| compound | symmetry | case | theory | remark | result | expt. |
|---|---|---|---|---|---|---|
| B2 RuZr | Pm-3m | (110) facet, 9.1 Å thick layer | SevenNet-l3i5 (machine-learned potential) | - | surface energy 1.76 J/m2 | - |
| TiNb₃Mo₂C₃ | P3m1 | vanadium on the Ti site, substituted fraction x = 1/4 | PET-OMAD-S (machine-learned potential) | - | substitution energy 0.50 eV | - |
| CSi₃ | R-3m | P_C center, substituted fraction x = 1/8 | vdW-DF-cx | - | density of states within about 0.4 eV of the Fermi level 0.166 states/eV per atom | - |
| rock-salt CdSe | - | (001) facet, 11.5 Å thick layer | DFT-LDA | - | theoretical band gap 0.00 eV | bulk CdSe (P63mc): band gap 1.8 eV (295 K) |
| Ga₃Al₃AsP₅ | Cm | - | DFT (PBEsol) | - | volume 20.7 Å³/atom | - |
| NbWTe2S2 | - | sheet | DFT-LDA | - | formation energy -0.65 eV/atom | - |
| BaYbPBr | R3m | (11-20) facet, 6.7 Å thick layer | DFT (PBE) | 4f levels left out | theoretical band gap 0.70 eV | - |
| RhCo | R-3m | - | DFT (PBEsol) | - | magnetic moment 1.04 μB/atom | - |
| Sr2HfZrO6 | I4/m | La substituting for Sr, 1 in 8 | DFT (PBE) | - | lattice constant a 5.793 Å; lattice constant c 8.375 Å; mean distance from the doped site to its 8 nearest neighbours 2.661 Å; change in volume per atom -0.007 % | - |
| In₄AlAs₅ | R3m | (11-20) facet, 6.4 Å thick layer | PET-MAD-S 1.6 (machine-learned potential) | - | surface energy 0.65 J/m2 | - |
| Ti3Ag | Pm-3m | (111) surface, 11.7 Å film | DFT (PBE) | - | density of states at the Fermi level 1.951 states/eV per atom | - |
| Zr₂CN | P4/mmm | (110) facet, 13.8 Å thick layer | DFT (PBEsol) | - | work function 3.06 eV | - |
| GeSiO4 | P21 | (100) surface, 8.8 Å film | RPBE | - | ionization potential 6.68 eV | - |
| WMo2S3Se3 | Cm | sheet, 2 layers | PBE+D3(BJ) | - | cleavage energy 0.56 J/m2 | - |
| GaS | R-3m | two-dimensional crystal, 1 layer thick | PBE0+D3(BJ)-ATM | - | theoretical band gap 4.21 eV | GaS (3-layer polytype, R-3m): band gap 2.55 eV (film, room-temperature photoluminescence) |
| Li₂AuGa | F-43m | Al_Ga center, substituted fraction x = 1/8 | DFT (PBEsol) | - | substitution energy 0.02 eV | - |
| MgZn₂O₃ | Cmc2₁ | (110) facet, 9.7 Å thick layer | DFT (PBE) | - | mean distance to the nearest neighbour 1.935 Å; distance between the film's outermost nuclei 9.076 Å; shortest distance between two atoms 1.871 Å | - |
| WMo | Pmmm | (001) facet, 4.4 Å thick layer | DFT (PBE) | doubtful: it includes the strain energy of another functional's geometry | surface energy 2.91 J/m2 | - |
| TiMoN | P3m1 | - | DFT (PBEsol) | - | elastic constant C13 158.9 GPa; elastic constant C33 442.1 GPa; elastic constant C44 103.1 GPa; Poisson's ratio (Hill average) 0.272; longitudinal speed of sound in a polycrystal 7.609 km/s; transverse speed of sound in a polycrystal 4.256 km/s | - |
| tetragonal MoGe₂ | - | (110) facet, 11.8 Å thick layer | DFT (PBE) | - | surface energy 1.67 J/m2 | - |
| NaPt2Se3 | P63mc | neutral Se vacancy (site 1 of 2), 24-atom cell, from the pure elements | revTPSS | doubtful: it includes the strain energy of another functional's geometry | formation energy 2.72 eV | - |
| C40 TaSi₂ | - | (0001) facet, 4.4 Å thick layer | r2SCAN meta-GGA | - | work function 4.33 eV | TaSi2 (P6222): work function 4.71 eV (298 K) |
| BeCdSSe | R3m | (11-20) facet, 3.9 Å thick layer | DFT (PBE) | - | ionization potential 6.25 eV | - |
| LiGaSe2 | R3m | (11-20) surface, 4.1 Å film | optB88-vdW | - | ionization potential 6.28 eV | - |